DFT results

ZrHfGeS6 in P3m1 was studied in MVS, where its average electron effective mass equals 0.50 m₀. Hf2Zr2CN3 in P4/mmm (at the lattice parameters of Hf2Nb2CN3) was studied in r²SCAN-L, where its density of electronic states g(E) within roughly 0.2 eV on either side of the Fermi level equals 0.263 states/eV per atom. Within DFT (r2SCAN), SbGaO3 in Pcca is found to have a volume of 13.4 Å³ per atom. Within SOGGA11, Ag2ZnSn in I-4m2 is found to have a formation energy from the elements of -0.02 eV/atom. Within PET-OMAD-S (machine-learned potential), Cd2AgInS4 in Cm is found to have a formation energy from the elements of -0.51 eV/atom. AlGaS2Te in Cc was studied in DFT (PBEsol), where its average electron effective mass equals 0.36 m₀. Within DFT-LDA, Cs3Tl2InO6 in C2/m (remark: doubtful) is found to have a mh* (harmonic average over directions) of 1.675 m₀. Bi4O7 in P-1 ((001) biaxial strain, ε = -2%) was studied in BEEF-vdW, where its calculated smallest valence-to-conduction band gap at the same k-point equals 1.373 eV. Measurements on unstrained Bi4O7 (P-1) find a band gap of 1.82 eV (powder, UV-vis diffuse reflectance).